DFT results

* ZnY₂O₄ [R3m], -4.5% (112̄0) biaxial strain: DFT-HSE06 calculated smallest direct gap 3.927 eV
* ordered Mg₀.₂Hg₀.₈S₀.₂Se₀.₈ [Imm2]: PET-MAD-S 1.6+D3(BJ) (machine-learned potential) bulk modulus 50 GPa
* Ni₅CoMn₂ [Pmmm]: PET-OMat-S (machine-learned potential) shear modulus (Hill average) 87.33 GPa, Young's modulus (Hill average) 223.5 GPa, Poisson's ratio (Hill average) 0.280, longitudinal speed of sound in a polycrystal 5.779 km/s, transverse speed of sound in a polycrystal 3.196 km/s, elastic Debye temperature 473.5 K
* moissanite-6H (SiC), -1% (0001) biaxial strain: MACE-MPA-0 (machine-learned potential) energy relative to the unstrained cell 3.811 meV/atom, mean in-plane stress, positive in tension -5.861 GPa
* spinel Co₂CuS₄, +0.8% (001) biaxial strain: DFT-PBE density of states within about 0.4 eV of the Fermi level 0.493 states/eV per atom, energy relative to the unstrained cell 1.104 meV/atom, mean in-plane stress, positive in tension 1.456 GPa
* PbCsI₂Br [Pmmm], P21/m starting geometry: DFT-PBEsol volume 43.8 Å³ per atom [observed: PbCsI2Br (P21/m): volume = 48.16 Å³/atom (295 K, diffraction)]
* C54 TiSi2 [Fddd], +2.4% biaxial strain in the (001) plane: DFT-PBEsol lattice constant a 4.876 Å, lattice constant b 8.379 Å, lattice constant c 8.450 Å, density 4.003 g/cm³, mean distance to the nearest neighbour 2.532 Å, shortest distance from Ti to its first shell of neighbours 2.542 Å [observed: TiSi2 (Fddd): a = 4.8, b = 8.268, c = 8.552 Å (diffraction, on the paper's own axes); unstrained TiSi2 (orthorhombic, Fddd): density = 4150 kg/m³]
* GaTaC2 [P63mc]: PBE0 calculated smallest direct gap 2.575 eV
* ScK₃Cl₆ [Fm3̄m]: DFT-PBEsol (remark: doubtful) hole mass (harmonic mean over directions) 2.092 m_e
* L12 NiFe₃: DFT-PBEsol (remark: doubtful) largest spin moment on one atom 2.296 μB, Poisson's ratio (Hill average) 0.169
* TaBiSr₂O₆ [R3̄]: DFT-r2SCAN calculated band gap 2.78 eV
* H₂PbFe₂As₂O₁₀ [C2/m], nonmagnetic calculation: DFT (LDA) (remark: doubtful: it includes the strain energy of another functional's geometry) energy relative to the ferromagnetic start 258.5 meV per Fe atom
* TiWO5 [Pmc21]: DFT-HSE06 calculated band gap 3.71 eV
* Ti₂NbHfO₈ [P422]: PET-OMat-S (machine-learned potential) elastic constant C11 367.4 GPa, elastic constant C12 143.9 GPa, elastic constant C13 137.3 GPa, elastic constant C33 455.3 GPa, elastic constant C44 -145.7 GPa
* AlMnLa₂O₆ [P4/mmm], at a pressure of 4 GPa: DFT-PBEsol (remark: doubtful) net magnetic moment 0.40 μB per atom
* PtSnS₄ [P3m1]: PBE+D3(BJ) bulk modulus 44 GPa